Boltzmann equation in r2SCAN+rVV10 gives Ba₃SiO in Pnma, No. 62 a Wigner coherence term as a fraction of the total lattice thermal conductivity at 300 K (r2SCAN, Boltzmann transport) of 16.87 %, a ratio of the largest to the smallest principal lattice thermal conductivity at 300 K in r2SCAN with van der Waals interactions of 1.1, a lowest directional κ_L at 300 K (r2SCAN+vdW) of 1.45 W/(m K), a mean phonon Γ/ω (r2SCAN+vdW, 300 K) of 4.8 % and a Tr(κ_L)/3 at 300 K from DFT (r2SCAN) and the Boltzmann transport equation of 1.51 W/(m K). Experimentally, Ba3SiO (Pnma) has a thermal conductivity of 1 W/(m K) (polycrystal, 87% dense, 300 K, less the electrons' part, laser flash).
r2SCAN+rVV10 gives In₃GaS₄ in Pm, No. 6 a formation energy of -0.69 eV/atom.
DFT (r2SCAN) gives MgZr₇O₁₅ in P1̄, No. 2 a density of 5.62 g cm⁻³, a formation energy ΔE_cp relative to the most competing phases of 78 meV/atom and an E_coh of 7.24 eV/atom.
isotropic Eliashberg theory in PBEsol gives ScC in C2/c an isotropic Eliashberg T_c of 4.0 K.
DFT (r2SCAN) gives ZrTiIr₄Zn₂ in P4/mmm, No. 123 a density of 14.52 g cm⁻³, a formation energy ΔE_cp relative to the most competing phases of 7 meV/atom, an E_coh of 5.99 eV/atom and an electronic density of states at the Fermi level N(E_F) of 0.08 per eV per atom.
DFT (r2SCAN) predicts that KNa11Al4F24 in R3 has a modulus of rigidity (G) of 26 GPa and an elastic modulus (E) of 66 GPa.
DFT (r2SCAN) gives LiBe₂BO₄ in Pc, No. 7 (temperature: 300) a highest principal lattice thermal conductivity (LTC) at 300 K from an r2SCAN phonon BTE calculation of 81.52 W/(m K), a κ_L (avg., isotopically pure, 300 K, r2SCAN-BTE) of 70.79 W/(m K), a 4-phonon to total scattering rate ratio for heat-carrying modes (phonon BTE, r2SCAN, 300 K) of 2.3 %, a κ-weighted median phonon MFP (r2SCAN, BTE, 300 K) of 127.4 nm, a r2SCAN-BTE κ_l ∥ a at 300 K of 67.65 W/(m K) and a lattice thermal cond. κ_latt ∥ b (T = 300 K, r2SCAN, Boltzmann eq.) of 58.33 W/(m K).
DFT (r2SCAN) gives Ca2H2Te in I4/mmm a density of 3.68 g cm⁻³, a formation energy ΔE_cp relative to the most competing phases of 20 meV/atom and an E_coh of 3.38 eV/atom.
DFT (r2SCAN) gives the Zn₂TiGeN₄(010) surface in Pc, No. 7 an ionization energy of 5.74 eV.
hybrid DFT (HSE06) gives Al₂TeO₆ in P4₂/mnm, No. 136 a computed direct band gap of 4.23 eV and a computed SOC-corrected band gap of 4.24 eV.
hybrid DFT (HSE06) gives Be2TeSe in Pna21 a computed direct band gap of 3.44 eV, a density of 4.76 g cm⁻³ and a formation energy ΔE_cp relative to the most competing phases of 30 meV/atom.
r2SCAN+DMFT at 600 K with no U on the anions, paramagnetic, from the conductivity under 0.5 eV predicts that B-phase vanadium(IV) oxide (double counting: following, bands: r2scan, kelvin: 600, wavelength: 633) has an effective plasma frequency ω_p from the DMFT optical spectral weight below 0.5 eV of 1.80 eV.